* Ba5Ag2N2 in C2/m: r2SCAN+rVV10 permittivity at 633 nm (ε1) 1.9, permittivity at 633 nm (ε2) 9.7
* BiOF in Pnma: r2SCAN+rVV10 volume 14.2 Å³/atom; vs measured: BiOF (P4/nmm): volume 14.66 Å³/atom (diffraction)
* YMg14Ga in Amm2: DFT-r2SCAN elastic constant (C11) 79.7 GPa, elastic constant (C12) 16.6 GPa, elastic constant (C13) 24.5 GPa, elastic constant (C22) 85.7 GPa, elastic constant (C23) 27.9 GPa, elastic constant (C33) 70.5 GPa
* RhIr2Pt2 in C2/m: DFT-r2SCAN absorption of a small sphere in water (400 to 700 nm) 7.4 μm²/μm³, absorption of a small sphere in water (700 to 1350 nm) 1.6 μm²/μm³
* FrRbAt2O6 in Pm: DFT-r2SCAN mean Bader basin volume (Fr) 33.8 Å³, mean Bader basin volume (Rb) 25.5 Å³, mean Bader basin volume (At) 16.8 Å³, mean Bader basin volume (O) 16.4 Å³
* PuPtH6 in R-3m: DFT-r2SCAN nearest neighbours (Pt–H) 1.65 Å, nearest neighbours (Pu–H) 2.56 Å
* SbS in P-3m1: r2SCAN+rVV10 interband ε2 (3 eV) 23, interband ε2 (5 eV) 7.4
* Zr5Pd9P7 in Amm2: DFT-r2SCAN electrons per atom (filled shells, Zr 4d) 3.1, band centre from the Fermi level (filled shells, Zr 4d) -3.16 eV, electrons per atom (filled shells, Pd 4d) 9.2, band centre from the Fermi level (filled shells, Pd 4d) -3.68 eV, electrons per atom (filled shells, P 3p) 3.7, band centre from the Fermi level (filled shells, P 3p) -4.60 eV
* RbNaSiS3 in P-1: r2SCAN+rVV10 shifted to the HSE06 gap refractive index at 589 nm (at 12° from a) 1.92, refractive index at 589 nm (at 26° from b) 2.01, refractive index at 589 nm (at 30° from c) 2.03
* CsErSe2 in R-3m: r2SCAN+rVV10 (remark: 4f levels left out) computed band gap 2.10 eV
* NaCrHf2F11 in P-1: r2SCAN+U hole mass (along [110]) 7.1 m_e
* Na2AsTe2 in P2_12_12_1: r2SCAN+rVV10 electrons per atom (filled shells, As 4s) 1.8, band centre from the valence band top (filled shells, As 4s) -10.66 eV, electrons per atom (filled shells, As 4p) 3.2, band centre from the valence band top (filled shells, As 4p) -3.35 eV, electrons per atom (filled shells, Te 5s) 1.8, band centre from the valence band top (filled shells, Te 5s) -10.13 eV